r²SCAN+D4 gives triclinic IO3 [P-1, No. 2] a lattice thermal conductivity along a at 300 K by the Boltzmann equation in r2SCAN of 1.88 W/(m K), a lattice thermal conductivity along b at 300 K by the Boltzmann equation in r2SCAN of 4.93 W/(m K), a lattice thermal conductivity along c at 300 K by the Boltzmann equation in r2SCAN of 3.68 W/(m K), a share of the heat-carrying phonons' scattering that is by four-phonon collisions at 300 K by the Boltzmann equation in r2SCAN of 5.2 %, a free path beyond which half of the heat is carried at 300 K by the Boltzmann equation in r2SCAN of 23.1 nm and a mean lattice thermal conductivity with one isotope of each element at 300 K by the Boltzmann equation in r2SCAN of 3.36 W/(m K).
DFT (r2SCAN) gives Bf-TiB a share of the positive part of the expansion at 300 K that modes with a negative Grüneisen parameter cancel, by r2SCAN of 0.00 %, a mean linear thermal expansion at 300 K in the full quasi-harmonic approximation by r2SCAN of 6.1 10⁻⁶/K and a thermal stress on silicon for each kelvin (from the expansion by r2SCAN) of 1.80 MPa/K. Experiment gives TiB (Pnma) a linear thermal expansion coefficient of 8.6 10⁻⁶/K.
Boltzmann equation in r²SCAN, with Ag's mass set to 63.5 gives chalcopyrite AgGaSe2 (temperature: 300, mass of: Ag, mass: 63.5) a share of the lattice thermal conductivity that is tunnelling between modes at 300 K by the Boltzmann equation in r2SCAN, with one element's mass changed of 13.07 %, a share of the heat-carrying phonons' scattering that is by four-phonon collisions at 300 K by the Boltzmann equation in r2SCAN, with one element's mass changed of 32.8 %, a free path beyond which half of the heat is carried at 300 K by the Boltzmann equation in r2SCAN, with one element's mass changed of 8.7 nm, a lattice thermal conductivity along a at 300 K by the Boltzmann equation in r2SCAN, with one element's mass changed of 1.16 W/(m K), a lattice thermal conductivity along b at 300 K by the Boltzmann equation in r2SCAN, with one element's mass changed of 1.16 W/(m K) and a lattice thermal conductivity along c at 300 K by the Boltzmann equation in r2SCAN, with one element's mass changed of 1.01 W/(m K).
DFT (r2SCAN) gives a (10-13) slab of hexagonal calcium zinc silicide CaZnSi [P6_3/mmc, No. 194] a work function of 3.23 eV.
linear response in r²SCAN predicts that monoclinic zirconium nitride Zr4N3 [C2/m, No. 12] has an electron-phonon coupling λ of 0.45.
DFT (r2SCAN) gives rhombohedral intermetallic Y2Mn5Co12 [R3m, No. 160] a density of 7.50 g/cm³, an energy above competing phases of 47 meV/atom, a cohesive energy of 4.38 eV/atom and a states at Fermi level of 0.69 per eV per atom.
HSE06, on the structure from r²SCAN predicts that tetragonal Ca2FeO3Br [P4/nmm, No. 129] has an electronic permittivity of 3.90.
Meep, on r²SCAN+D4 with the gap of HSE06 predicts that rhombohedral Sb2Se3 [R-3m] has a wire-grid extinction ratio at 248 nm of 19.5 dB and a wire-grid transmittance at 248 nm of 51 %.
DFT-PBEsol gives Sc6TeSe3 [P21/m] a volume of 21.5 Å³ per atom.
r²SCAN+rVV10 predicts that rock-salt MgS [Fm-3m] has a volume of 17.4 Å³ per atom. In the lab, it shows a volume of 17.61 Å³/atom (diffraction).
DFT (r2SCAN) gives Ca2Nb2O7 [P-1] a formation energy of -3.14 eV per atom. When Ca2Nb2O7 (P21) is measured, the formation enthalpy is -3.153 eV/atom (298.15 K).
Meep, on r²SCAN+rVV10 gives orthorhombic In3SbTe2 [Immm, No. 71] a wire-grid extinction ratio at 248 nm of 20.5 dB and a wire-grid transmittance at 248 nm of 46 %.